When WMnFeAl in No. 216 is calculated with r2SCAN meta-GGA, the calculated Eg is 0.00 eV.
When Nb substituting for Hf in HfTiInAl in P4mm (1 in 8) is calculated with SG4, the ΔE_sub is 0.17 eV.
When a sheet of YSiTe3 in P-31m (2 layers) is calculated with optB88-vdW, the EA is 4.81 eV.
When the Li_Bi defect in rhombohedral BiFeO3 (substituted fraction x = 1/8) is calculated with optB88-vdW (remark: doubtful: it includes the strain energy of another functional's geometry), the ΔE_sub is -0.62 eV.
When the neutral V_Mo defect in MoNi3 in No. 223 (32-atom simulation cell, Ni-rich chemical potentials) is calculated with r2SCAN meta-GGA (remark: doubtful), the defect formation energy is 2.80 eV.
We ran r2SCAN meta-GGA on a (101)-oriented surface of CoAu5 in No. 123 (11.1-Å-thick slab) and found that its magnetization M is 0.35 Bohr magnetons per atom.
When Nb2CuC in No. 194 is calculated with HSE06 hybrid DFT, the electronic DOS in a window of about ±0.2 eV centered on the Fermi energy is 0.529 states/eV per atom.
When a (001)-oriented surface of MgZr2N3 in No. 62 (14.3-Å-thick slab) is calculated with HSEsol (remark: doubtful: it includes the strain energy of another functional's geometry), the surface energy γ is 2.66 J/m2.
When the (010) surface of PdSe2 in Pa-3 (9.0 Å film) is calculated with HSE06 hybrid DFT, the E_vac − EF is 4.91 eV. Experiment gives PdSe2 (puckered pentagonal layered, Pbca) a work function of 4.88 eV (film, 20 layers, Kelvin probe force microscopy).
We ran DFT (PBEsol) on the (10-10) surface of Ba2MgSn6 in P-3m1 (6.0 Å film) and found that its E_vac − EF is 3.27 eV.
When the La_Ba defect in BaZn5 in No. 63 (substituted fraction x = 1/4) is calculated with r2SCAN meta-GGA, the electronic DOS in a window of about ±0.4 eV centered on the Fermi energy is 0.355 states/eV per atom.
When the neutral V_O defect (site 2 of 2) in BaEuFe2O5 in No. 123 (36-atom host supercell) is calculated with r2SCAN meta-GGA (remark: not the ground state), the electronic DOS in a window of about ±0.4 eV centered on the Fermi energy is 0.432 states/eV per atom, the spin polarization near the Fermi level is 1.56 %, the total magnetic moment per cell is 60.53 μ_B and the highest spin magnetic moment among all atomic sites is 6.354 μ_B.
We ran DFT-LDA on Hg substituting for In in InGaP2 in R-3m (1 in 8) (remark: doubtful: it includes the strain energy of another functional's geometry) and found that its ΔE_sub is 0.51 eV.
When Ca3WN3 in No. 176 is calculated with PET-MAD-S 1.6 (machine-learned potential), the bulk modulus B is 61 GPa.
When the neutral V_Ni defect (site 2 of 3) in CoNi3CuAl5 in No. 99 (40-atom host supercell) is calculated with BEEF-vdW, the electronic DOS in a window of about ±0.4 eV centered on the Fermi energy is 0.390 states/eV per atom, the spin polarization near the Fermi level is 3.45 %, the total magnetic moment per cell is 1.76 μ_B and the highest spin magnetic moment among all atomic sites is 0.509 μ_B.
When the neutral W_V defect in V6WGe in No. 200 (32-atom host supercell) is calculated with r2SCAN meta-GGA, the mean outward NN displacement Δr around the defect is 0.015 Å and the maximum atomic displacement in the host lattice is 0.064 Å.
We ran HSE06 hybrid DFT on the Cl_O defect (4-fold site) in BaCaRu2O8 in No. 2 (substituted fraction x = 1/24) and found that its unit-cell parameter a is 5.450 Å, its lattice constant c is 22.70 Å, its mean separation between the doped site and its nearest neighbour (NN) is 2.237 Å and its per-atom volume change ΔV/V0 is 2.798 %.
We ran HSE06 hybrid DFT on the Cd_In defect (site 1 of 5) in In5Ga2P2As5 in No. 8 (substituted fraction x = 1/20) and found that its calculated largest energy gap near the Fermi level is 0.557 eV and its calculated E_gap (HOMO-LUMO) is 0.000 eV.
When a neutral I vacancy in Tl2SeI4 in I4/mmm (28-atom cell) is calculated with DFT (PBEsol), the total magnetic moment per cell is 1 μ_B and the highest spin magnetic moment among all atomic sites is 0.449 μ_B.
We ran HSE06 hybrid DFT on Ba2HgPSb in No. 11 and found that its average volume per atom is 36.0 A^3/atom.
We ran HISS on the (100) surface of PbSbO2I in Cmcm (5.7 Å film) and found that its ionisation energy is 7.18 eV.
When BaAgSeF in No. 129 is calculated with optB88-vdW, the calculated Eg is 1.21 eV.
When SrPb3 in Pm-3m is calculated with DFT (PBEsol), the electronic DOS in a window of about ±0.4 eV centered on the Fermi energy is 0.431 states/eV per atom, the polycrystalline shear modulus in the Voigt-Reuss-Hill approximation is 23.66 GPa, the polycrystalline Young's modulus (Hill) is 59.68 GPa, the single-crystal elastic constant C11 is 66.58 GPa, the single-crystal elastic constant C12 is 29.23 GPa and the single-crystal elastic constant C44 is 27.71 GPa.
We ran MACE-MPA-0 (machine-learned potential) on Cu4Sn3Bi in No. 25 and found that its formation energy from the elements is 0.02 eV atom⁻¹.
When the (110) surface of TiIrCoSi in F-43m (10.4 Å film) is calculated with DFT (PBEsol) (remark: not the ground state), the E_vac − EF is 4.47 eV.
When the neutral Pt_Si defect in Ba2PtSi in No. 160 (28-atom cell, chemical potentials of the pure elements) is calculated with DFT (PBEsol), the defect formation energy is 0.24 eV.
We ran DFT (PBEsol) on the neutral V_Ni defect (site 1 of 4) in MgNi9Ge2 in No. 123 (48-atom cell, chemical potentials of the pure elements) and found that its defect formation energy is 1.32 eV.
We ran PET-MAD-S 1.6 (machine-learned potential) on the (010) surface of Pb6S2SeTe3 in C2/m (19.7 Å film) and found that its surface energy γ is 0.36 J/m2.
When Ba2MgAu6Al in No. 166 is calculated with DFT (PBEsol), the lowest Γ-point phonon frequency excluding acoustic modes (imaginary reported as negative) is 25.74 cm-1.
We ran HSE06 hybrid DFT on the neutral Pd_i defect in PdNi3Se6 in No. 146 (30-atom host supercell) and found that its electronic DOS in a window of about ±0.4 eV centered on the Fermi energy is 0.446 states/eV per atom.
We ran HSE06+D3(BJ) on the Ga_Zn defect in ZnN2F2 in No. 12 (substituted fraction x = 1/7) (remark: doubtful: it includes the strain energy of another functional's geometry) and found that its ΔE_sub is 1.91 eV.
When the neutral V_Fe defect (site 4 of 4) in MnFe9Co2 in No. 123 (24-atom host supercell) is calculated with r2SCAN meta-GGA, the electronic DOS in a window of about ±0.4 eV centered on the Fermi energy is 0.712 states/eV per atom, the spin polarization near the Fermi level is -61.87 %, the total magnetic moment per cell is 60.21 μ_B and the highest spin magnetic moment among all atomic sites is 3.362 μ_B.